DFT results

At the GGA-PBEsol level, HfSi5N8 (space group Pm) (remark: doubtful: it includes the strain energy of another functional's geometry) shows a ΔH_f of -1.20 eV per atom.

At the PBE+D3 level, MgZnSn2O6 (space group No. 146) (+3.6% biaxial strain in the (0001) plane, other dimensions held) (remark: doubtful) shows a harmonic mean of the directional hole effective masses of 2.229 m_e.

At the GGA-PBE level, B6AlSb7 (space group No. 8) (-2.4% uniaxial strain along [100]) shows a V/N of 19.6 Å³/atom.

At the r²SCAN level, Hf5CN4 (space group R-3m) (remark: doubtful: it includes the strain energy of another functional's geometry) shows a ΔH_f of -1.85 eV per atom.

At the DFT-LDA level, PbTi2SnO6 (space group P4/mmm) shows an a-axis length of 3.880 angstrom, a c lattice constant of 7.759 angstrom, a calculated density of 7.358 g/cm³ and an avg. NN distance r_NN of 2.098 angstrom.

At the GFN1-xTB (tight binding) level, In2PAs (space group No. 115) (+2.25% biaxial strain in the (001) plane) shows a V/N of 27.6 Å³/atom.

According to GGA-PBEsol, ZrNb5CN5 (space group No. 156) (at 8 GPa) has a V/N of 10.5 Å³/atom.

According to GGA-PBEsol, CoNiSi4 (space group No. 123) (-4.5% biaxial strain in the (001) plane) has a V/N of 12.2 Å³/atom.

At the MACE-MPA-0 (machine-learned potential) level, GeTiO4 (space group No. 14) shows a ΔH_f of -2.46 eV per atom.

At the PET-MAD-S 1.6 (machine-learned potential) level, Ti2MoC2Si (space group No. 186) shows a K_0 of 187 GPa.

According to DFT-LDA, Si8C7Ge (space group Pm) (+2.25% uniaxial strain along [001]) has a DOS near E_F (about ±0.4 eV) of 0.087 states/eV per atom.

At the DFT-LDA level, rock-salt NaBr shows a harmonic mean of the directional hole effective masses of 0.854 m_e, a Voigt–Reuss–Hill shear modulus of 14.20 GPa, a modulus of elasticity (Hill average) of 36.18 GPa, an elastic constant C11 of 57.84 GPa and an elastic constant C12 of 11.08 GPa. As measured, it has a shear modulus of 11.6 GPa, a Young's modulus of 29 GPa, a C11 of 38.7 GPa (rock-salt, single crystal, 293 K) and a C12 of 10.01 GPa (cubic, single crystal, 300 K).

According to r²SCAN, CuInSSe (space group No. 25) has an a-axis length of 4.013 angstrom, a lattice parameter b of 4.032 angstrom, a c lattice constant of 5.645 angstrom, a calculated density of 5.261 g/cm³ and an avg. NN distance r_NN of 2.389 angstrom.

According to SevenNet-l3i5+D3(BJ) (machine-learned potential), In2GeSiO7 (space group No. 8) (+0.75% uniaxial strain along [100]) has an energy difference ΔE with respect to the unstrained lattice of 0.248 meV atom⁻¹ and a uniaxial stress (tension positive) of 0.850 GPa.

According to MACE-MPA-0 (machine-learned potential), Al2Co (space group No. 139) has a ΔH_f of -0.42 eV per atom.

At the DFT-LDA level, HfZr4O10 (space group No. 87) (+1.5% biaxial strain in the (001) plane, other dimensions held) shows a harmonic mean of the directional hole effective masses of 0.697 m_e.

According to GGA-PBEsol, Fe4Co3Pt (space group No. 65) (+1% uniaxial strain along [010]) has an a-axis length of 6.305 angstrom, a lattice parameter b of 7.773 angstrom, a c lattice constant of 3.818 angstrom, a calculated density of 10.57 g/cm³, an avg. NN distance r_NN of 2.441 angstrom and a shortest Fe nearest-neighbour distance of 2.385 angstrom.

At the GGA-PBE level, MnZnSe2 (space group No. 187) shows a largest on-site spin moment of 4.673 μ_B.

At the BLYP level, Ti2HfCN2 (space group No. 12) shows a calculated VBM–CBM gap of 0.00 eV.

According to r²SCAN, Ga2AlN3 (space group No. 146) has a calculated VBM–CBM gap of 3.24 eV. Measurements on Ga2AlN3 (alloy, P63mc) find a band gap of 4.09 eV (film, photoluminescence peak).

At the PBE+D3 level, zinc-blende CdS (space group No. 216) (+2% uniaxial strain along [001]) shows an energy difference ΔE with respect to the unstrained lattice of 0.846 meV atom⁻¹ and a uniaxial stress (tension positive) of 0.548 GPa.

According to r2SCAN+rVV10, GeSi9 (space group No. 160) has a calculated VBM–CBM gap of 0.69 eV.

According to GGA-PBE, HfNbN2 (space group Pmma) has a DOS near E_F (about ±0.4 eV) of 0.400 states/eV per atom and a relative energy E_rel (reference: P-6m2 ordering) of -2.348 meV atom⁻¹.

According to PBEsol+D3, MgO (+3% uniaxial strain along [111], other dimensions held) has a CBM effective mass of 0.32 m_e.

According to GGA-PBE, Nb2WVO8 (space group No. 35) (remark: not the ground state) has a DOS near E_F (about ±0.4 eV) of 0.373 states/eV per atom, a spin polarization near E_F of 13.67 % and a largest on-site spin moment of 1.622 μ_B.

According to HSE, γ-CuBr has a calculated VBM–CBM gap of 1.30 eV. Experiment gives it a band gap of 3.05 eV (zinc blende, 298 K).

According to PET-MAD-S 1.6 (machine-learned potential), Ti8CN3 (space group No. 21) (at 4 GPa) has a V/N of 12.5 Å³/atom.

According to GGA-PBEsol, V2SeS (space group No. 44) has a ΔH_f of -0.78 eV per atom.

According to PET-MAD-S 1.6 (machine-learned potential), ZnGeN2 (space group No. 160) (-0.8% biaxial strain in the (0001) plane) (remark: without LO-TO splitting) has an ω_max(Γ) of 805 cm^-1. In experiments on unstrained ZnGeN2 (Pna21), the highest zone-centre phonon is 785.9 cm⁻¹ (single crystal, polarized micro-Raman).

According to GGA-PBE, TiWCoAl (space group No. 47) has a DOS near E_F (about ±0.2 eV) of 1.067 states/eV per atom and an average electron speed at the Fermi level of 3.095 10⁵ m/s.

According to PET-OMAD-S (machine-learned potential), TaMoN2 (space group P-3m1) (-0.8% biaxial strain in the (10-10) plane) has a V/N of 10.1 Å³/atom.

According to PET-OMat-S (machine-learned potential), Cd2HgZnSe4 (space group Cm) (remark: without LO-TO splitting) has an ω_max(Γ) of 202 cm^-1.